| compound | space group | system | method | result | experiment |
|---|---|---|---|---|---|
| half-Heusler ScPdSb | F-43m | - | DFT (PBEsol) | mean atomic volume 20.8 Å3/atom | - |
| cubic Co4MnFe3 | Im-3m | - | DFT-LDA | theoretical bandgap energy 0.00 eV | - |
| monoclinic MoAs2 | C2/m | pressurized to 5 GPa | optPBE-vdW | mean atomic volume 17.0 Å3/atom | MoAs2 (C2) at ambient pressure: volume 16.77 Å³/atom (diffraction) |
| PdAg2Sn4 | R-3m | on the lattice of PdCu2Sn4 | SevenNet-0 (machine-learned potential) | wavenumber of the lowest-lying optical phonon at the Brillouin zone centre (negative if imaginary) 51.00 1/cm | - |